## B2 CuZn
r2SCAN results
V/N: 12.5 Å³ per atom
measured: volume 12.77 Å³/atom (diffraction)

## AgFeC$_{2}$O$_{6}$ [R$\bar{3}$]
r2SCAN results
remark: not the ground state
largest local spin magnetic moment μ$_{spin}$: 3.974 μB

## C [R-3]
r2SCAN results
polycrystalline longitudinal sound velocity: 17.15 km/s
polycrystalline shear wave velocity: 11.87 km/s
Θ$_{D}$ (elastic): 2159 K
measured: C (cubic, Fd-3m): longitudinal speed of sound 18.2 km/s; C (diamond, Fd-3m): transverse speed of sound 12.8 km/s, Debye temperature 1860 K (approximate)

## ZnTe [F-43m], -1.5% biaxial strain in the (001) plane, other dimensions held
PET-MAD-S 1.6 (machine-learned potential) results
energy relative to the unstrained structure: 4.445 meV/atom
average of the two in-plane principal stresses (tension taken as positive): -1.704 GPa

## AlBN$_{2}$ [P3m1], pressurized to 6 GPa
r2SCAN+rVV10 results
calculated band gap: 0.39 eV

## MnSnSe3 [R3], +1% uniaxial strain along [0001]
HSE06 results
net spin moment: 0.76 μB/atom

## Na6TiMn2F18 [P-3m1]
PBE+U results
a-axis lattice constant: 9.636 angstrom
c lattice constant: 4.645 angstrom

## CoNi$_{2}$Cu [R3m], under uniaxial strain of +2.4% in the [11$\bar{2}$0] direction, other dimensions fixed
PBEsol results
density of states within about 0.2 eV of the Fermi energy: 1.127 states/eV per atom
average Fermi velocity: 2.755 10⁵ m/s
spin polarization near E$_{F}$: -67.61 %
largest local spin magnetic moment μ$_{spin}$: 1.666 μB

## CaH$_{2}$ [P4/nmm], pressurized to 16 GPa
PBE results
enthalpy relative to the P42/mnm phase: -338.9 meV/atom

## MnSi$_{2}$ [I4/mmm]
PBE results
density of states within about 0.2 eV of the Fermi energy: 0.285 states/eV per atom
average Fermi velocity: 4.181 10⁵ m/s
spin polarization near E$_{F}$: 71.53 %
Hill shear modulus: 124.6 GPa
polycrystalline Young's modulus (Hill): 306.3 GPa
largest local spin magnetic moment μ$_{spin}$: 1.017 μB

## B2 RuAl [Pm$\bar{3}$m], ε_[111] = +2%, uniaxial
PBE results
remark: without LO-TO splitting
ω$_{max}$(Γ): 314 cm⁻¹

## cubic GeTe [Fm$\bar{3}$m], (001) in-plane biaxial strain of -1.5%
MACE-MPA-0 (machine-learned potential) results
energy relative to the unstrained structure: 5.776 meV/atom
average of the two in-plane principal stresses (tension taken as positive): -2.367 GPa